formula	space group	case	method	volume [Å³ per atom]	observed
tetragonal O6PbSn2Sr	I-42m	-	r2SCAN meta-GGA	13	-
monoclinic Ag2Cu3PdSn2	Pm	-0.8% [100] uniaxial strain	DFT (PBE)	16	-
rock-salt TiN	Fm-3m	+1.5% uniaxial strain along [001]	DFT (PBEsol)	9	unstrained TiN (Fm-3m): volume = 9.51 Å³/atom (diffraction)
orthorhombic C5P3Rb	Amm2	-	DFT (PBE)	20	-